formula; symmetry; system; lab value; theory; remark; result
W₆Ni₇; R3̄m; -; -; WC; -; calculated band gap 0.0 eV
W₃Co₃Pt₂; Pmm2; -; -; r2SCAN; -; calculated band gap 0.0 eV
BaPt₂BiSb; P2₁/m; -; -; PET-OMat-S (machine-learned potential); -; formation energy -0.7 eV/atom
GaAl₂P₃; Cc; uniaxial ε_[100] = +2%, ε_⊥ = 0; -; r2SCAN; -; "hole mass (harmonic mean over directions) 0.324 m_e; energy relative to the unstrained cell 4.211 meV/atom; uniaxial stress, positive in tension 3.325 GPa"
Rb3CrTe4; I-43m; -1.5% biaxial strain in the (001) plane, other dimensions held; -; MACE-MPA-0 (machine-learned potential); -; "energy relative to the unstrained cell 1.703 meV/atom; mean in-plane stress, positive in tension -0.424 GPa"
Na2Al2As3; P21/c; +1.2% biaxial strain in the (010) plane; -; PET-MAD-S 1.6 (machine-learned potential); -; "energy relative to the unstrained cell 1.530 meV/atom; mean in-plane stress, positive in tension 0.886 GPa"
CuGa4MnSe8; R3m; -; -; r2SCAN; -; formation energy -0.6 eV/atom
Y₂Ag₂ZrTiS₈; C2/m; -; -; SCAN; doubtful: it includes the strain energy of another functional's geometry; formation energy -1.6 eV/atom
SrAl2SnO6; P-3m1; -; -; rev-vdW-DF2; -; lowest optical phonon at the zone centre (negative if imaginary) 90.93 cm⁻¹
CdZnGe₂As₄; I4̄; uniaxial ε_[001] = +1.6%, ε_⊥ = 0; -; HSE06; -; "mean distance to the nearest neighbour 2.483 Å; shortest distance from Cd to its first shell of neighbours 2.634 Å; longest distance from Cd to its first shell of neighbours 2.634 Å"
Mg₂CrTaN₄; P2/m; under uniaxial strain of -1.5% in the [100] direction; -; HSE06; -; "lattice constant a 5.120 Å; lattice constant b 3.054 Å; lattice constant c 5.314 Å; density 7.112 g/cm³; mean distance to the nearest neighbour 2.095 Å; shortest distance from Mg to its first shell of neighbours 2.160 Å"
BaAg₂SiO₃Se; Cmm2; -; -; WC; doubtful: the gap is so narrow that the bands may be inverted; hole mass (harmonic mean over directions) 1.192 m_e
Ta₂TiSi₃C₆; P3m1; -; -; PBEsol; -; formation energy 0.0 eV/atom
RhPd; I4₁/amd; -; -; LDA; -; "density of states within about 0.2 eV of the Fermi level 1.772 states/eV per atom; mean Fermi velocity 2.945 10⁵ m/s"
LaMnIn₅; P4/mmm; +1% isotropic strain within the (100) plane; -; PBEsol; -; "lattice constant c 7.678 Å; density 7.601 g/cm³; mean distance to the nearest neighbour 2.920 Å; shortest distance from Mn to its first shell of neighbours 2.754 Å; longest distance from Mn to its first shell of neighbours 2.784 Å; strain normal to the (100) plane -0.623 %"
MnGe; Pm-3m; -; MnGe (B20 cubic, P213): ordered moment 1.83 μB (for Mn, 10 K, neutron powder diffraction); LDA; -; "density of states within about 0.2 eV of the Fermi level 1.165 states/eV per atom; mean Fermi velocity 2.773 10⁵ m/s; spin polarisation near the Fermi level -41.67 %; largest spin moment on one atom 0.712 μB"